Calculated properties

[HSE06] Al3Rh2Ru (P4/mmm, No. 123) (remark: doubtful: it includes the strain energy of another functional's geometry): formation energy = -1.25 eV/atom
[MEAM (force field)] Pt3Cu4 (R3m), +1% biaxial strain in the (0001) plane: energy relative to the unstrained cell = 2.350 meV/atom, mean in-plane stress, positive in tension = 2.716 GPa
[r2SCAN] ordered In0.8Al0.2P0.8Sb0.2 (Imm2, No. 44): shear modulus (Hill average) = 33.16 GPa, Young's modulus (Hill average) = 85.39 GPa, Poisson's ratio (Hill average) = 0.287, Vickers hardness (empirical estimate) = 5.008 GPa, longitudinal speed of sound in a polycrystal = 4.895 km/s
[PBEsol] sudburyite (PdSb) (P63/mmc, No. 194): bulk modulus = 122 GPa
[HISS] NaCl-type GaTe, at a pressure of 6 GPa: calculated band gap = 0.00 eV; vs experiment: GaTe (C2/m) at ambient pressure: band gap 1.66 eV (298 K)
[HSE06] HoPo (I4/mmm, No. 139), (001)-plane biaxial strain: +3%, cell clamped out of plane (remark: doubtful: the cells may be in different spin or electronic states, so their differences needn't come from the stated change): net magnetic moment = 0.00 μB/atom
[r2SCAN] SnGeSi4N8 (Pm), +1% uniaxial strain along [100] (remark: doubtful): hole mass (harmonic mean over directions) = 1.363 m_e
[optB88-vdW] Sc3Sb2Te (C2/m), C2/m order (remark: doubtful: it includes the strain energy of another functional's geometry): energy relative to the Immm order = -0.284 meV/atom
[PBEsol] HgPb3Te4 (R-3m, No. 166): volume = 31.7 Å³/atom
[PBEsol] K2GeI4 (I4/mmm): bulk modulus = 15 GPa
[PBEsol] Co10FeNi (Pmm2, No. 25), at a pressure of 10 GPa: lattice constant a = 2.427 Å, lattice constant b = 11.82 Å, lattice constant c = 4.204 Å, density = 9.694 g/cm³, mean distance to the nearest neighbour = 2.405 Å, shortest distance from Co to its first shell of neighbours = 2.397 Å
[SG4] BaHgIn (P63/mmc, No. 194) (remark: doubtful): density of states within about 0.2 eV of the Fermi level = 0.576 states/eV per atom
[rev-vdW-DF2] C16H22Br6F2As2Sn (P-1, No. 2) (remark: doubtful: the cell isn't fully relaxed): mean electron effective mass = 1.62 m_e
[EAM (force field)] Mo6Co7 (R-3m), at 4.5 GPa: volume = 13.3 Å³/atom; vs experiment: Mo6Co7 (R-3m) at ambient pressure: volume 12.90 Å³/atom (diffraction)
[TPSS] Si2TaZr3 (P-3m1, No. 164): calculated band gap = 0.00 eV
[r²SCAN+D3(BJ)] RbCl2 (I4/mmm), +1.5% biaxial strain in the (110) plane: calculated band gap = 2.71 eV